Simulation summary

Crystal	Space group	System	Theory	Remark	Result	experimental value
Ga2Co4Y2La	C2/m, no. 12	-	r2SCAN	doubtful	shortest distance from La to its first shell of neighbours 2.672 Å; longest distance from La to its first shell of neighbours 2.672 Å	-
Fe2PtAl3	P4/mmm	+2% uniaxial strain along [100]	r2SCAN	doubtful: the k-mesh, or the interpolation on it, may be too coarse	energy relative to the unstrained cell -0.475 meV/atom; uniaxial stress, positive in tension 0.688 GPa	-
Sc3As2Se	P-3m1, no. 164	-	PET-OMat-S (machine-learned potential)	-	volume 20.7 Å³/atom	-
PtSnTiTe6	R3, no. 146	-	PBEsol+DMFT	-	largest lasting moment of a d shell in the paramagnet 0.265 μB; largest instantaneous moment of a d shell 1.558 μB; mass enhancement of the quasiparticles 1.125	-
Y4InGaN2	P-6m2	-	LDA	-	density of states within about 0.2 eV of the Fermi level 0.631 states/eV per atom	-
zircon-type VScO4	I41/amd, no. 141	-1.2% uniaxial deformation along [001]	PBEsol	-	median energy of the optical transitions 6.360 eV; energy relative to the unstrained cell 1.399 meV/atom; uniaxial stress, positive in tension -3.071 GPa	-
Ga3N2Sb	R3	-	optB88-vdW	-	density of states within about 0.4 eV of the Fermi level 0.087 states/eV per atom	-
Ni8Si	I4/mmm, no. 139	-	MN15-L	-	calculated band gap 0.00 eV	-
KSbF6	Fm-3m, no. 225	+0.5% uniaxial deformation along [001]	PET-MAD-S 1.6+D3(BJ) (machine-learned potential)	-	volume 22.7 Å³/atom	-
C4H9N7	P21/m, no. 11	under 6 GPa pressure	MACE-MPA-0+D3(BJ) (machine-learned potential)	doubtful: it relaxed to a cell whose proportions differ from the given one's by over 8%	volume 8.0 Å³/atom	C4H9N7 (P21/m) at ambient pressure: volume = 9.42 Å³/atom (273 K, diffraction)
C36H30N4	P-1	-	rVV10	-	lattice constant b 9.381 Å; lattice constant c 10.63 Å; density 1.291 g/cm³; mean distance to the nearest neighbour 1.169 Å; shortest distance from H to its first shell of neighbours 1.088 Å; longest distance from H to its first shell of neighbours 1.102 Å	a = 6.993, b = 9.675, c = 10.909 Å (single crystal, 296 K, single-crystal X-ray diffraction, on the paper's own axes)
SeS2	P-3m1, no. 164	-	HSE06+D3(BJ)	-	calculated smallest direct gap 1.441 eV	-
LaGdO3	P63/mmc, no. 194	-	PBEsol+SOC	-	net magnetic moment 1.39 μB/atom	-
Rh8Au	I4/mmm	-1% biaxial strain in the (001) plane	PBEsol	-	density of states within about 0.2 eV of the Fermi level 1.552 states/eV per atom; energy relative to the unstrained cell 3.621 meV/atom; mean in-plane stress, positive in tension -4.319 GPa	-
CdCu2O3	Cmmm	-	MACE-MPA-0 (machine-learned potential)	-	shear modulus (Hill average) 29.72 GPa; Young's modulus (Hill average) 82.53 GPa; Poisson's ratio (Hill average) 0.388; longitudinal speed of sound in a polycrystal 4.970 km/s; transverse speed of sound in a polycrystal 2.123 km/s; elastic Debye temperature 311.5 K	-
ZnCd4O5	R3m, no. 160	under 8 GPa pressure	MACE-MPA-0 (machine-learned potential)	-	volume 14.9 Å³/atom	-
GaIn6P4As3	R3m, no. 160	-	r2SCAN	-	volume 26.1 Å³/atom	-
B1 UAs	-	-	HISS	doubtful	volume 27.6 Å³/atom	volume = 23.96 Å³/atom (diffraction)
AlMo4	I4/m, no. 87	-	PBEsol	-	volume 15.1 Å³/atom	-
Y2LaO4	Cmcm, no. 63	(001) in-plane biaxial strain of -0.75%	r2SCAN	-	longest distance from O to its first shell of neighbours 2.566 Å; strain normal to the (001) plane 0.666 %	-
SbAs3Te6	P21/m, no. 11	(001) in-plane biaxial strain of +3.6%	HSE06	-	lattice constant a 12.29 Å; lattice constant b 4.219 Å; lattice constant c 13.34 Å; density 5.646 g/cm³; mean distance to the nearest neighbour 2.721 Å; shortest distance from Te to its first shell of neighbours 2.596 Å	-
Sn4CSi3	Amm2, no. 38	(001) in-plane biaxial strain of -0.5%	r2SCAN	-	longest distance from C to its first shell of neighbours 2.378 Å; strain normal to the (001) plane 0.449 %	-
NbTaCs6Se8	P-43m, no. 215	-	r2SCAN	-	calculated band gap 2.42 eV	-
MnNb2Zr	P4/mmm, no. 123	-	SevenNet-l3i5 (machine-learned potential)	-	formation energy 0.01 eV/atom	-